{"compound": "ordered MgSiP₀.₅SbAs₀.₅", "space_group": "C2, #5", "method": "r2SCAN+rVV10", "reciprocal of the direction-averaged inverse hole effective mass [mₑ]": 0.236, "enthalpy of mixing ΔH_mix from the C2 end members Mg₂Si₂PAs₃ and Mg₂Si₂PSb₃ [meV per atom]": 23.93}
{"compound": "Rb₂K₂BeAs₂", "space_group": "R3̄m, #166", "method": "HSE", "volume per atom [Å3/atom]": 36.9}
{"compound": "CsGaSbH", "space_group": "P3m1", "method": "HSE", "calculated smallest valence-to-conduction band gap at the same k-point [eV]": 1.289}
{"compound": "Ba₂MgV₂O₈", "space_group": "R3̄m, #166", "method": "r²SCAN", "me* [mₑ]": 1.96}
{"compound": "TaPtAl", "space_group": "F4̄3m, #216", "method": "GGA-PBEsol", "remark": "doubtful", "low-frequency dielectric constant": 29.4}
{"compound": "Sr2AuSb", "space_group": "Fm-3m", "method": "TPSS", "ΔEf [eV per atom]": -0.93}
{"compound": "CuSnF₆", "space_group": "P1̄, #2", "method": "r²SCAN", "remark": "without LO-TO splitting", "highest optical phonon frequency at Γ [1/cm]": 612}
{"compound": "MoIr₅", "space_group": "Cmmm, #65", "method": "r²SCAN", "DOS near EF (about ±0.2 eV) [states/eV per atom]": 0.678}
{"compound": "LiZrAsO5", "space_group": "C2/c", "method": "SevenNet-0 (machine-learned potential)", "ΔEf [eV per atom]": -2.26}
{"compound": "BaLa₂Cd", "space_group": "P4mm, #99", "method": "r²SCAN", "remark": "doubtful", "mean magnitude of the group velocity on the Fermi surface [10⁵ m/s]": 2.370}
{"compound": "Mg₂HgCd₃S₃Te₃", "space_group": "P31m, #157", "method": "SevenNet-l3i5 (machine-learned potential)", "vt (polycrystal) [km/s]": 1.690, "elastic Debye temperature θD [K]": 181.4}
{"compound": "Ti₇NbC₄", "space_group": "R3m, #160", "method": "GGA-PBEsol", "remark": "without LO-TO splitting", "highest optical phonon frequency at Γ [1/cm]": 728}
{"compound": "NbVTa₂", "space_group": "Fm3̄m, #225", "system": "at the lattice parameters of NbVMo₂", "method": "HSE", "calculated VBM–CBM gap [eV]": 0.00}
{"compound": "Cu₂GeS₂Se", "space_group": "Imm2, #44", "system": "(001) biaxial strain, ε = +0.5%", "method": "LDA", "DOS near EF (about ±0.2 eV) [states/eV per atom]": 0.055, "energy difference ΔE with respect to the unstrained lattice [meV per atom]": 0.295, "average in-plane normal stress (+ tensile, − compressive) [GPa]": 0.483}
{"compound": "Ta₂VSi₆", "space_group": "C222, #21", "method": "LDA", "DOS near EF (about ±0.2 eV) [states/eV per atom]": 0.391}
{"compound": "BaOs₂O₆", "space_group": "P3̄1m, #162", "method": "BEEF-vdW", "lowest zone-centre optic mode frequency (negative when imaginary) [1/cm]": 61.25}
{"compound": "Cd₃HgZn₂Te₅Se", "space_group": "Cm, #8", "method": "optPBE-vdW", "ΔEf [eV per atom]": -0.40}
{"compound": "PtNiCu₂", "space_group": "P4/mmm, #123", "method": "LDA", "DOS near EF (about ±0.4 eV) [states/eV per atom]": 1.320}
{"compound": "Ba₂Br₅", "space_group": "Ibam, #72", "system": "(001) biaxial strain, ε = -2.25%", "method": "HSE", "calculated VBM–CBM gap [eV]": 0.00}
{"compound": "Bi₂Se₃", "space_group": "P2₁/m, #11", "method": "AM05", "calculated smallest valence-to-conduction band gap at the same k-point [eV]": 1.051, "measured": "Bi2Se3 (tetradymite, R-3m): band gap = 0.27 eV (298 K)"}
{"compound": "ordered ZnS₀.₇₅Se₀.₂₅", "space_group": "P4̄m2, #115", "method": "r²SCAN", "volume per atom [Å3/atom]": 20.3}
{"compound": "NaGeN", "space_group": "P63mc", "method": "r²SCAN", "calculated VBM–CBM gap [eV]": 2.17}
{"compound": "V2Pd", "space_group": "P4/nmm", "system": "at 4 GPa", "method": "HSE", "DOS near EF (about ±0.2 eV) [states/eV per atom]": 0.604}
{"compound": "ZrCoSi", "space_group": "P4/nmm, #129", "method": "HSE", "calculated VBM–CBM gap [eV]": 0.00}
{"compound": "InZn₂", "space_group": "I4/mmm, #139", "method": "rMS-RPBEl", "DOS near EF (about ±0.2 eV) [states/eV per atom]": 0.288}
{"compound": "Sn₂CGe", "space_group": "P6₃mc, #186", "method": "HSEsol", "lowest zone-centre optic mode frequency (negative when imaginary) [1/cm]": 39.80}
{"compound": "ordered Cs₁.₅Li₁.₅As", "space_group": "R3̄m, #166", "method": "MACE-MPA-0 (machine-learned potential)", "bulk modulus [GPa]": 15}
{"compound": "MgInAlO4", "space_group": "R3m", "method": "MS0", "reciprocal of the direction-averaged inverse hole effective mass [mₑ]": 2.546}
{"compound": "Zr₂AuAg", "space_group": "I4/mmm, #139", "method": "LDA", "volume per atom [Å3/atom]": 18.3}
{"compound": "TiSe₂", "space_group": "Fd3̄m, #227", "system": "at the lattice parameters of TiS₂", "method": "GGA-PBEsol", "remark": "without LO-TO splitting", "highest optical phonon frequency at Γ [1/cm]": 341}
{"compound": "SnSi5", "space_group": "P3m1", "system": "+3% biaxial strain in the (0001) plane, other dimensions held", "method": "HSE", "calculated smallest valence-to-conduction band gap at the same k-point [eV]": 0.853, "energy difference ΔE with respect to the unstrained lattice [meV per atom]": 24.29, "average in-plane normal stress (+ tensile, − compressive) [GPa]": 5.486}
{"compound": "Hf₂Pd", "space_group": "I4/mmm, #139", "method": "r²SCAN", "volume per atom [Å3/atom]": 19.3, "measured": "volume = 19.48 Å³/atom (diffraction)"}